Computed values

DFT (r2SCAN) predicts that Cd2 Mg1 O3 S1 Zn1 (space group #6) (uniaxially strained by +1.6% along [010], zero transverse strain) has a computed direct gap Eg,dir of 0.999 eV.
DFT (PBEsol) predicts that MgSnO3 (space group Pm-3m) has a modulus of rigidity (Hill average) of 73.58 GPa, a Young's modulus (Voigt–Reuss–Hill average) of 192.4 GPa, a C11 of 321.2 GPa, a C12 of 89.21 GPa and a C44 of 53.80 GPa.
PET-MAD-S 1.6 (machine-learned potential) gives MgHfN2 (space group Pnma) a relative energy E_rel (reference: R-3m structure) of 59.37 meV/atom.
hybrid DFT (HSE06) gives As4 Ge4 Nb1 Ta1 Ti2 (space group #107) a computed bandgap of 0.00 eV.
DFT (r2SCAN) predicts that Cu2 Ge2 Mg1 Sr1 (space group #164) has an electrical resistivity at 300 K of 19.7 micro-ohm cm.
DFT (PBEsol) predicts that Rh1 V1 (space group #65) has a minimum optical phonon frequency ω_min at the Γ point (imaginary modes negative) of 140.1 cm⁻¹.
Stillinger-Weber (force field) predicts that Zn2Hg4STe5 (space group P3m1) has a modulus of rigidity (Hill average) of 17.42 GPa, a Young's modulus (Voigt–Reuss–Hill average) of 46.76 GPa, a C11 of 75.28 GPa, a C12 of 38.17 GPa, a C13 of 35.22 GPa and a C33 of 77.24 GPa.
DFT (r2SCAN) gives Ag1 Bi2 Co1 In2 (space group #22) a minimum optical phonon frequency ω_min at the Γ point (imaginary modes negative) of 26.77 cm⁻¹.
hybrid DFT (HSE06) predicts that D022 VNi3 ((001) biaxial strain, ε = +0.75%) has a DOS near EF (about ±0.2 eV) of 0.355 states/eV per atom, an average electron speed at the Fermi level of 4.613 10⁵ m/s, an E(ε) − E(0) of 1.282 meV/atom and a mean in-plane stress (negative in compression) of 2.528 GPa.
BLYP gives P1 Pd5 Si1 (space group #123) an atomic volume of 15.9 Å^3/atom.
hybrid DFT (HSE06) predicts that Fe1 Ta5 (space group #123) has a DOS near EF (about ±0.2 eV) of 0.767 states/eV per atom, a spin polarization near the Fermi level of 12.04 % and a maximum atom-resolved spin moment of 2.534 Bohr magnetons.
PBEsol+D3(BJ) gives Br5 H2 In1 (space group #1) a formation energy of -0.85 eV/atom.
PBEsol+U+SOC gives EuC2 (space group I4/mmm) (remark: doubtful: the result may owe much to the strain of another method's geometry) a net spin moment of 2.26 Bohr magnetons per atom. Experiment gives EuC2 (C2/c) a saturation moment per atom of 2.233 μB (ceramic, 2.5 K, vibrating sample magnetometry up to 14 T).
PET-OMAD-S+D3(BJ) (machine-learned potential) predicts that Mg2 N2 Sr1 (space group #164) ((0001) biaxial strain, ε = +2%) has a lattice thermal conductivity (κxx + κyy + κzz)/3 at 300 K of 10.99 W/m·K, a basal-plane (⊥ c) lattice thermal conductivity at T = 300 K of 11.98 W/m·K, a c-axis component of the lattice thermal conductivity tensor at 300 K of 9.015 W/m·K and a Tr(κL)/3 at 300 K with zero isotopic mass variance of 11.19 W/m·K.
r2SCAN+SOC gives N2 Y1 (space group #15) (using the LaN2 cell parameters) a DOS near EF (about ±0.2 eV) of 0.481 states/eV per atom.
DFT (r2SCAN) gives Ca1 Ge1 Zn1 (space group #186) (P = 0.5 GPa) (remark: doubtful: it relaxed to a cell whose proportions differ from the given one's by over 8%) a DOS near EF (about ±0.2 eV) of 0.189 states/eV per atom.